DFT results

Within HSE06, LiAsO3 (space group C2/c, #15) is found to have a calculated E_g of 5.31 eV.
PbAuBr3 (space group P21/c, #14) was studied in HSE06, where its calculated E_g equals 3.45 eV.
CsIr2P2 (space group I4/mmm) was studied in PBE, where its calculated E_g equals 0.00 eV.
KBiF6 (space group R-3m, #166) was studied in HSE06, where its calculated E_g equals 4.98 eV.
Cs3Sc(AsO4)2 (space group P-3m1, #164) was studied in HSE06, where its calculated E_g equals 5.85 eV.
Within G0W0 with spin-orbit coupling, β-MgMoO4 is found to have a calculated E_g of 6.49 eV. As measured, MgMoO4 (C2/m) has a band gap of 4.97 eV (single crystal, optical absorption edge).
Within HSE06, spinel CdAl2Se4 is found to have a calculated E_g of 2.39 eV. Experimentally, CdAl2Se4 (I-4) has a band gap of 3.08 eV (13 K, optical energy gap).
Al2WO6 (space group P-31m) was studied in HSE06, where its calculated E_g equals 3.82 eV.
Within r2SCAN, Sc2Ni2Pb (space group Cmmm, #65) is found to have a calculated E_g of 0.00 eV.
Zr5Al4 (space group P63/mcm, #193) was studied in r2SCAN, where its calculated E_g equals 0.00 eV.
alpha-LiGaO2 was studied in r2SCAN, where its calculated E_g equals 4.88 eV. Experimentally, LiGaO2 (Pna21) has a band gap of 5.2 eV.
Within HSE06, Re6Te3Se8 (space group P1) is found to have a calculated E_g of 0.80 eV.